Simulation summary

| formula | space group | case | functional | remark | result | experiment |
|---|---|---|---|---|---|---|
| WMo2Ni2 | C2/m | -2% uniaxial strain along [100] | PET-OMat-S (machine-learned potential) | - | volume 14 Å³/atom | - |
| Ta2O5 | Cmmm | -1.2% biaxial strain in the (010) plane | PET-MAD-S 1.6 (machine-learned potential) | - | volume 14 Å³/atom | unstrained Ta2O5 (Pmmm): volume 12.73 Å³/atom (diffraction) |
| Ga₂AlPAs₂ | P3m1, no. 156 | - | GGA-PBEsol | - | volume 22 Å³/atom | - |
| MgZn₅O₆ | Cm, no. 8 | -1.6% biaxial strain parallel to (001) | GGA-PBE | - | electron effective mass 0.19 m_e | - |
| TaGe | F4̄3m, no. 216 | - | DFT-LDA | - | volume 23 Å³/atom | - |
| Ga2TeSe | P-6m2 | P-6m2 order with 35% unlike pairs | PBE+D3(BJ) | - | energy relative to the P3m1 order with 40% unlike pairs 0.541 meV/atom | - |
| tetragonal zircon BiVO₄ | I4₁/amd, no. 141 | -1.2% biaxial strain parallel to (001) | GGA-PBE | - | volume 15 Å³/atom | unstrained BiVO4 (I41/amd): volume 14.63 Å³/atom (diffraction) |
| Ba4Mg2In2Si3Ge | Fmm2 | +1% uniaxial strain along [001] | GGA-PBEsol | - | density of states within about 0.4 eV of the Fermi level 0.487 states/eV per atom; energy relative to the unstrained cell 0.769 meV/atom; uniaxial stress, positive in tension 0.834 GPa | - |
| ordered W₀.₅Mo₀.₅SSe | P6̄m2, no. 187 | -1.5% biaxial strain parallel to (0001) | r2SCAN+rVV10 | - | volume 19 Å³/atom | - |
| CoNi2Cu2 | R-3m | - | revPBE | - | volume 12 Å³/atom | - |
| WPI | - | sheet | PET-OMat-S (machine-learned potential) | without LO-TO splitting | highest zone-center phonon 328 cm-1 | - |
| La2Zr2O7 | Fd-3m | -1.6% uniaxial strain along [001] | DFT-LDA | - | hole mass (harmonic mean over directions) 0.805 m_e | - |
| SrVO₂Se | P4/mmm, no. 123 | - | PW91 | doubtful: it includes the strain energy of another functional's geometry | formation energy -1.8 eV/atom | - |
| Lu₂Si₂O₇ | Fd3̄m, no. 227 | under uniaxial strain of +1% in the [110] direction | MS2 | doubtful | hole mass (harmonic mean over directions) 1.329 m_e | - |
| Ni₄Hg₃Sn₃ | P2/m, no. 10 | - | PET-OMat-S (machine-learned potential) | - | lowest optical phonon at the zone centre (negative if imaginary) 45.43 cm⁻¹ | - |
| ordered In₀.₅Al₀.₅GaO₃ | Cm, no. 8 | under uniaxial strain of +2.4% in the [100] direction | r2SCAN0 | - | calculated band gap 4.9 eV | - |